DFT results

tetragonal Mn<sub>2</sub>FePdNi<sub>2</sub>(110) (P4mm), film thickness 7.7 Å
functional: r2SCAN+rVV10
remark: doubtful: it includes the strain energy of another functional's geometry
surface energy: 2.17 J/m²

trigonal MnS<sub>2</sub> (P-3m1), atomically thin sheet, 3 ML
functional: r2SCAN+rVV10
largest spin moment on one atom: 3.108 μB
orbital moment of the most magnetic element: -0.001 μB

triclinic Ge<sub>15</sub>C (P1), neutral interstitial fluorine (F<sub>i</sub>), 32-site supercell
functional: HISS
density of states within about 0.4 eV of the Fermi level: 0.121 states/eV per atom

tetragonal Fe<sub>2</sub>Co<sub>2</sub>Ni(110) (I4mm), film thickness 5.2 Å
functional: r2SCAN meta-GGA
net moment: 2.11 μB per atom

monoclinic Cu<sub>2</sub>ZnGeSTe<sub>3</sub> (Cm), gold incorporated on the zinc sublattice (AuZn), site fraction 1/4
functional: HSE06 hybrid DFT
density of states within about 0.4 eV of the Fermi level: 0.214 states/eV per atom

rhombohedral ordered MgGa<sub>0.5</sub>Al<sub>1.5</sub>O<sub>4</sub> (R3m), neutral aluminum-on-magnesium antisite (AlMg) (4-fold site), 56-atom supercell, referenced to the pure elements
functional: MACE-MPA-0+D3(BJ) (machine-learned potential)
defect formation energy: -0.60 eV

tetragonal MnFe<sub>3</sub>Ni<sub>2</sub>(110) (P4mm), film thickness 4.0 Å
functional: HSE12s
remark: doubtful: it includes the strain energy of another functional's geometry
surface energy: 1.59 J/m²

cubic Cs<sub>2</sub>TlMnCl<sub>6</sub>(110) (Fm-3m), film thickness 14.9 Å
functional: HSE12s
net moment: 0.40 μB per atom

Hf2ZnSi, (010) film, about 9 Å thick (on the ordered crystal's own axes), with Cd for the outermost Zn
functional: HSE06 hybrid DFT
density of states within about 0.2 eV of the Fermi level: 0.627 states/eV per atom

Mg7ZnO8 (Pmmm), N substituting for O (site 1 of 4), 1 in 16
functional: HSE06 hybrid DFT
net spin moment of the cell: 1 μB

tetragonal HfZrMoZn(110) (P4mm), film thickness 7.1 Å
functional: r2SCAN+SOC
remark: doubtful: it includes the strain energy of another functional's geometry
surface energy: 2.01 J/m²

Zr4RuRh (P4/mmm), (101) surface, 6.2 Å film
functional: HSE06 hybrid DFT
remark: doubtful: it includes the strain energy of another functional's geometry
surface energy: 1.98 J/m²

Sr2CoTaO6 (Fm-3m)
functional: r2SCAN meta-GGA
remark: doubtful: the cells may be in different spin or electronic states, so their differences needn't come from the stated change
calculated gap between filled and empty levels: 1.701 eV

tetragonal Rb<sub>2</sub>CrH<sub>5</sub> (P4/mmm), cobalt incorporated on the chromium sublattice (CoCr), site fraction 1/4
functional: rev-vdW-DF2
remark: not the ground state; doubtful: it includes the strain energy of another functional's geometry
substitution energy: -0.30 eV

monoclinic ordered GaTe<sub>0.5</sub>Se<sub>0.5</sub> (C2/m)
functional: PBEsol+D3(BJ)
calculated smallest direct gap: 0.547 eV
measured: GaTe0.5Se0.5 (alloy, monoclinic, C2/m): band gap 1.8 eV (nanostructure, photoluminescence)

PtNi3CuAl3 (P4mm), Co substituting for Pt, 1 in 4
functional: r2SCAN meta-GGA
substitution energy: 1.38 eV

monoclinic SrTeO<sub>4</sub> (P2/c)
functional: r2SCAN meta-GGA
energy of formation: -1.89 eV per atom

orthorhombic ordered Mo<sub>0.5</sub>W<sub>1.5</sub>Ru<sub>5</sub>Cu (Imm2)
functional: PET-OMAD-S (machine-learned potential)
shear modulus (Hill average): 130.7 GPa
Young's modulus (Hill average): 341.1 GPa
highest zone-centre vibration of the computed cell: 268.4 cm⁻¹
energy of mixing from W2Ru5Cu and Mo2Ru5Cu in the Amm2 structure: 0.325 meV/atom
Poisson's ratio (Hill average): 0.305
longitudinal speed of sound in a polycrystal: 5.851 km/s

rhombohedral Y<sub>4</sub>PdCu<sub>2</sub>Zn(11-20) (R-3m), film thickness 12.2 Å
functional: DFT (PBEsol)
density of states within about 0.2 eV of the Fermi level: 0.784 states/eV per atom

hexagonal CsSnBi(10-10) (P6<sub>3</sub>mc), film thickness 4.0 Å
functional: r2SCAN meta-GGA
ionization potential: 3.93 eV

orthorhombic Ta<sub>5</sub>Al<sub>3</sub> (Fmmm), neutral interstitial boron (B<sub>i</sub>), 32-site supercell, μ_Al at the Al-rich limit
functional: PET-MAD-S 1.6 (machine-learned potential)
defect formation energy: 0.27 eV

trigonal GdLa<sub>2</sub>O<sub>3</sub> (P-3m1)
functional: SevenNet-l3i5 (machine-learned potential)
energy of formation: -2.84 eV per atom

tetragonal Ra<sub>2</sub>TeH<sub>2</sub>(101) (I4/mmm), film thickness 4.2 Å
functional: HSE06 hybrid DFT
ionization potential: 3.64 eV

MoRh2Zn (P4/mmm), (110) surface, 5.9 Å film
functional: HSEsol
calculated band gap: 0.00 eV